At the r²SCAN+rVV10 level, H4Si2C2OF2 (Imm2) shows a volume per atom of 10.7 Å³/atom. At the r2SCAN meta-GGA level, Ca2MgSe2F2 (R-3m) shows a volume per atom of 19.0 Å³/atom. According to r²SCAN+rVV10, TiSi31C32 (P-43m) has a volume per atom of 10.4 Å³/atom. At the HSEsol level, Ag4PbMg7Ga4Se16 (P1) shows a volume per atom of 25.4 Å³/atom. At the r2SCAN meta-GGA level, Rh2Pd5Au6Hg2Cd12 (Cmmm) shows a volume per atom of 18.0 Å³/atom. According to r²SCAN+rVV10, Ba3SrTi4O12 (I4mm) has a volume per atom of 12.6 Å³/atom. At the r²SCAN+rVV10 level, Zr2GaN (P6_3/mmc) shows a volume per atom of 16.0 Å³/atom. At the r²SCAN0 level, LiMg7(IO4)(SO4)7 (P1) shows a volume per atom of 11.1 Å³/atom. At the r2SCAN meta-GGA level, CaGd2Mg2Si3O12 (I41/acd) shows a volume per atom of 11.2 Å³/atom. At the r2SCAN meta-GGA level, LaAg35 (P4/mmm) shows a volume per atom of 17.8 Å³/atom. At the r2SCAN meta-GGA level, In2Si2O5 (Iba2) (no spin) shows a volume per atom of 16.9 Å³/atom. According to r2SCAN meta-GGA, Sc9Sn2N8 (P-3m1) has a volume per atom of 13.3 Å³/atom. At the r²SCAN+rVV10 level, B2 NaH shows a volume per atom of 12.3 Å³/atom. When NaH (Fm-3m) is measured, the volume is 14.53 Å³/atom (diffraction). According to r2SCAN meta-GGA, Cs2CaCl4 (Pbam) has a volume per atom of 36.0 Å³/atom. At the r²SCAN+rVV10 level, Hg2Mo3I7Br (P-1) shows a volume per atom of 33.5 Å³/atom. According to r²SCAN+rVV10, Ni2V2O7 (P-3) has a volume per atom of 10.7 Å³/atom. Measurements on Ni2V2O7 (P21/c) find a volume of 11.33 Å³/atom (diffraction). According to r2SCAN meta-GGA, LaAg2GaS4 (I222) has a volume per atom of 21.6 Å³/atom. At the r2SCAN meta-GGA level, Mg3Pt17Ga4 (P422) shows a volume per atom of 15.0 Å³/atom. At the r2SCAN meta-GGA level, ZnBeO2 (P41212) shows a volume per atom of 9.3 Å³/atom. According to r2SCAN meta-GGA, Ti3Os2C2 (R-3m) has a volume per atom of 12.2 Å³/atom. At the r2SCAN meta-GGA level, TiBBi (Cmmm) shows a volume per atom of 18.9 Å³/atom. At the r2SCAN meta-GGA level, NaLiSiB3 (P-3m1) shows a volume per atom of 13.9 Å³/atom. According to HSE06+D3, Bi3Sc3Mo2Se10S3 (P312) has a volume per atom of 23.1 Å³/atom. At the r²SCAN+rVV10 level, LiZnSnSbO6 (Pnn2) shows a volume per atom of 11.1 Å³/atom. According to r2SCAN meta-GGA, La2AsO2 (P-3m1) has a volume per atom of 21.3 Å³/atom. At the r2SCAN meta-GGA level, Ta2Mo2C3 (C2/m) shows a volume per atom of 11.9 Å³/atom. According to r²SCAN+rVV10, Pb2InTe2I (Immm) has a volume per atom of 35.9 Å³/atom. According to OFR2, Ni4Al3Si5 (R3m) has a volume per atom of 13.4 Å³/atom. At the r2SCAN meta-GGA level, Be4BPS4 (R3m) shows a volume per atom of 13.8 Å³/atom. At the r2SCAN meta-GGA level, Fe3NiAl4 (P4/mmm) shows a volume per atom of 12.2 Å³/atom. According to r2SCAN meta-GGA, UNi3 (P-4m2) has a volume per atom of 13.7 Å³/atom. At the r²SCAN+U level, Li4ScCr3Si4O16 (P2) shows a volume per atom of 9.2 Å³/atom.